First-principles data

* KMgBi [P4/nmm]: r2SCAN+rVV10 mean atomic volume 33.0 Å³/atom
* Ga5 Mn1 Ni6 [Cmmm]: r2SCAN mean atomic volume 12.0 Å³/atom
* Y2NiRuZn [Imm2]: r2SCAN mean atomic volume 19.1 Å³/atom
* Ag1 B3 Ir4 [Pmmm]: r2SCAN mean atomic volume 11.9 Å³/atom
* Mg4 Pt1 Rh3 [I4/mmm]: r2SCAN mean atomic volume 14.9 Å³/atom
* Ba1 O4 Si1 Sr1 [P21/m]: r2SCAN mean atomic volume 15.9 Å³/atom
* Cl5 Fr4 Tl1 [I4]: r2SCAN+rVV10 mean atomic volume 41.5 Å³/atom
* Cu1 F8 Na1 Ni2 [Cmmm]: r2SCAN+U mean atomic volume 11.4 Å³/atom
* Al6 Ga2 Sc1 [C2/m]: r2SCAN mean atomic volume 16.8 Å³/atom
* Cu1 Fe1 Ga2 Ir2 Ti2 [P-4m2]: r2SCAN mean atomic volume 13.8 Å³/atom
* TlMgInBr6 [P312]: r2SCAN+rVV10 mean atomic volume 32.7 Å³/atom
* Ag1 Au3 Ga4 Y2 [P-4m2]: r2SCAN mean atomic volume 19.5 Å³/atom
* Ga4 In5 Sn1 [Cm]: r2SCAN mean atomic volume 23.9 Å³/atom
* Au2 Ca5 Sb1 [I4/mcm]: r2SCAN mean atomic volume 28.9 Å³/atom
* C16H18N2O3 [P21]: r2SCAN+rVV10 mean atomic volume 8.6 Å³/atom
* Ag1 Cl6 Te1 [C2/m]: r2SCAN+rVV10 mean atomic volume 25.7 Å³/atom
* Ru1 Y2 Zn6 [P-3m1]: r2SCAN mean atomic volume 17.4 Å³/atom
* Al2 O9 Rb2 V2 [P-1]: r2SCAN mean atomic volume 16.7 Å³/atom
* Cd1 K1 Na1 Te2 [I-4m2]: r2SCAN+rVV10 mean atomic volume 33.0 Å³/atom
* IrH7F12 [C2/m]: r2SCAN+rVV10 mean atomic volume 9.8 Å³/atom
* Cl1 F6 O2 Ru1 [P2/c]: r2SCAN+rVV10 mean atomic volume 13.6 Å³/atom
* Bi2 C1 Ca2 Sc2 [I4/mmm]: r2SCAN mean atomic volume 24.4 Å³/atom
* Rh1 Zn1 Zr1 [Cmcm]: r2SCAN mean atomic volume 16.8 Å³/atom
* Ca1 O6 Pt1 Rh1 [P-31c]: r2SCAN mean atomic volume 12.8 Å³/atom
* Br10 Ni1 Sm6 [P-1]: r2SCAN+rVV10 mean atomic volume 31.8 Å³/atom
* TbCuIn [P-62m]: r2SCAN mean atomic volume 20.9 Å³/atom
* Cs3 I8 K4 Rb1 [R-3m]: r2SCAN+rVV10 mean atomic volume 48.5 Å³/atom
* Cl2 F4 Tl2 W1 [C2/m]: r2SCAN+U mean atomic volume 21.1 Å³/atom
* Mn1 S2 [C2/m]: r2SCAN+rVV10 mean atomic volume 18.5 Å³/atom [expt.: Mn1 S2 (Pa-3): volume = 18.76 Å³/atom (diffraction)]
* C28H18Br4CuF2N2O2 [C2]: r2SCAN+rVV10 mean atomic volume 11.2 Å³/atom
* MgMoF6 [P-31c]: r2SCAN+U mean atomic volume 12.7 Å³/atom
* L11 PtAg [R-3m]: r2SCAN mean atomic volume 16.0 Å³/atom